Simulation summary

1. MoRuN2 in P6_3/mmc, (11-20) facet, 4.3 Å slab: r2SCAN+rVV10 calculated band gap 0.00 eV
2. WMoO6 in Pmn2_1: HSE06@PBE calculated band gap 2.84 eV
3. diamond cubic Si in Fd-3m: HSE06@PBE calculated band gap 1.15 eV; vs observed: band gap 1.11 eV (diamond, 298 K)
4. Hf2ZrSe6 in C2/m: HSE06@PBE calculated band gap 0.96 eV
5. W2Ta2SeSTe6 in Pm: GGA-PBE (remark: doubtful: it relaxed to a cell whose proportions differ from the given one's by over 8%) calculated band gap 0.00 eV
6. tetragonal zinc diphosphide, (001) facet, 4.6 Å slab: HSE06@PBE calculated band gap 2.25 eV; vs observed: bulk ZnP2 (P41212): band gap 2.18 eV (single crystal, 293 K)
7. Ga5AsSb4 in Cm, (010) surface, 4.3 Å film: LDA calculated band gap 1.03 eV; vs observed: bulk GaAs0.2Sb0.8 (alloy, F-43m): band gap 0.68 eV (polycrystal, 300 K, optical)
8. MgO in Fm-3m, (110) surface, 8.9 Å film: HSE06@PBE calculated band gap 3.67 eV; vs observed: bulk MgO (magnesia, Fm-3m): band gap 7.8 eV
9. GaAl3, (100) film, about 13 Å thick ({211} on the underlying cubic axes), with Ge for the outermost Ga: GGA-PBEsol calculated band gap 0.00 eV
10. aluminum nitride in F-43m, (110) facet, 10.9 Å slab: PBE0@PBE calculated band gap 4.51 eV; vs observed: bulk AlN (zincblende, F-43m): band gap 5.34 eV
11. InGaP2 in Pmn2_1, (100) facet, 4.0 Å slab: HSE06@PBE calculated band gap 2.51 eV; vs observed: InGaP2 (phase not stated): band gap 1.83 eV (p-type)
12. ZnIn2 in I4/mcm: GGA-PBE calculated band gap 0.00 eV
13. HZO in P2_1/m, (010) facet, 7.1 Å slab: HSE calculated band gap 5.11 eV
14. Sb4Se5S in Pmn2_1: PBE0@PBE calculated band gap 1.87 eV
15. β-tin nitride, (0001) facet, 5.2 Å slab: GGA-PBEsol (remark: doubtful: the gap is so narrow that the bands may be crossed or inverted) calculated band gap 0.05 eV; vs observed: bulk Sn3N4 (γ, spinel, Fd-3m): band gap 1.55 eV
16. anatase hafnia in I4_1/amd, (110) facet, 4.2 Å slab: GGA-PBEsol calculated band gap 2.87 eV; vs observed: bulk HfO2 (monoclinic, P21/c): band gap 6.0 eV (approximate)
17. Ga2Al3P2As3 in Cm: HSE06@PBE calculated band gap 2.11 eV
18. BiSbSe3 in R3m, freestanding sheet, layer count 3: PBE+D3(BJ) calculated band gap 0.26 eV
19. Sn2ZnO3 in C2/m, (100) facet, 4.4 Å slab: GGA-PBEsol calculated band gap 0.86 eV
20. argutite (germania), (001) facet, 7.2 Å slab: PBEsol+D3(BJ) calculated band gap 0.67 eV; vs observed: bulk GeO2 (rutile, P42/mnm): band gap 4.68 eV
21. tantalum nitride in P6_3/mmc, (10-10) facet, 7.7 Å slab: AM05 calculated band gap 0.00 eV; vs observed: bulk TaN (ε, hexagonal B35): band gap 0 eV (a metal, no gap)
22. Be3MnCoZn3 in P-4m2: GGA-PBE calculated band gap 0.00 eV
23. HgLiTe in Pnma, (100) facet, 11.8 Å slab: GGA-PBEsol (remark: doubtful: the cells may differ in a second way, such as a distortion that only some of them made, so their differences needn't come from the stated change) calculated band gap 0.00 eV
24. InGaAl2P3As in Ima2: HSE calculated band gap 2.03 eV